Calculated properties

orthorhombic lanthanum tantalate (+1.5% isotropic strain within the (001) plane) was studied in r2SCAN, where its calculated energy band gap equals 3.70 eV. Within PBEsol, monoclinic Al1 Ga1 O6 Sc2 (space group No. 8) (P = 8 GPa) is found to have a calculated energy band gap of 3.05 eV. Measurements on Si0.5Ge0.5 (alloy, amorphous) find an optical gap of 1.45 eV (film, hydrogenated a-Si,Ge:H, about 50 at.% Ge, glow discharge, Tauc plot). trigonal Ge1 Si1 (space group No. 156) was studied in PBEsol, where its calculated energy band gap equals 0.29 eV. Within WC, tetragonal Br2 F1 Li1 (space group No. 123) is found to have a calculated energy band gap of 0.00 eV. Within HSE06@PBE, MoSTe (space group R3m) is found to have a calculated energy band gap of 0.71 eV. tetragonal Ag1 Al2 Cu1 S4 (space group No. 82) was studied in HSE03, where its calculated energy band gap equals 2.70 eV. tetragonal As2 Hf1 Mg1 (space group No. 122) was studied in HSE06@PBE, where its calculated energy band gap equals 1.89 eV. Within HSE06@PBE, In5Ga3Se5S3 (space group Pm) (+1% biaxial strain in the (001) plane) is found to have a calculated energy band gap of 1.17 eV. In2GaAlO6 (space group R3) (+2% biaxial strain in the (11-20) plane) was studied in HSE06@PBE, where its calculated energy band gap equals 3.52 eV. As measured, unstrained CdSe (wurtzite, P63mc) has a band gap of 1.73 eV (at Γ). Within PBE+D3, wurtzite cadmium selenide (-3% axial strain in the [0001] direction) is found to have a calculated energy band gap of 0.62 eV. Within revTPSS, TiTaWCo9 (space group P3m1) (+1.2% uniaxial strain along [0001]) is found to have a calculated energy band gap of 0.00 eV. HfTiB4 (space group P6/mmm) (+3.6% uniaxial strain along [0001], other dimensions held) was studied in PBEsol, where its calculated energy band gap equals 0.00 eV. Within WC, In2GaAlN4 (space group P3m1) (at 3 GPa) is found to have a calculated energy band gap of 0.62 eV. Within PBEsol, CdZnO2 (space group P3m1) (-2.25% biaxial strain in the (0001) plane) is found to have a calculated energy band gap of 0.00 eV. Within PBE+D2, trigonal Ga4 S1 Se2 Te1 (space group No. 156) (-4.5% isotropic strain within the (0001) plane) (remark: doubtful: the gap is so narrow that the bands may be crossed or inverted) is found to have a calculated energy band gap of 0.08 eV. Within HSE06@PBE, monoclinic Al2 As1 Ga1 In1 P2 Sb1 (space group No. 6) (sheared by +1.5% between the [001] and [010] axes) is found to have a calculated energy band gap of 0.94 eV. Sr2HfSnO6 (space group P4/mmm) was studied in vdW-DF-C09, where its calculated energy band gap equals 2.29 eV. Measurements on unstrained ZrO2 (phase not stated) find a band gap of 5.8 eV. Within vdW-DF-cx, orthorhombic ZrO2 (zirconia) (space group No. 29) (+1% isotropic strain within the (001) plane) is found to have a calculated energy band gap of 3.86 eV. Within HSE06, rhombohedral Ga2 In1 O6 Sc1 (space group No. 146) is found to have a calculated energy band gap of 4.16 eV. In experiments on Al0.2Ga0.8As (alloy, F-43m), the band gap is 1.76 eV (film, low temperature, -400 mV bias, photocurrent onset). Within PBEsol, orthorhombic Al1 As5 Ga4 (space group No. 44) (-2.25% axial strain in the [100] direction) is found to have a calculated energy band gap of 0.60 eV. trigonal As3 Cr2 Mn1 (space group No. 164) was studied in SCAN, where its calculated energy band gap equals 0.00 eV. tetragonal Ba2 Ga1 O6 Ta1 (space group No. 123) (biaxially strained by +2.4% in the (100) plane, cell otherwise fixed) was studied in HSE06@PBE, where its calculated energy band gap equals 3.23 eV. Experiment gives unstrained Ge2 La1 Pd2 (I4/mmm) a band gap of 0 eV (a metal, no gap). Within PBEsol, tetragonal Ge2 La1 Pd2 (space group No. 139) (in the unit cell of LaNi2Ge2) is found to have a calculated energy band gap of 0.00 eV. Experimentally, Mg0.5Zn0.5O (alloy) has a band gap of 4.5 eV (film, metastable solid solution). trigonal Mg1 O2 Zn1 (space group No. 156) was studied in PBE0@PBE, where its calculated energy band gap equals 4.21 eV.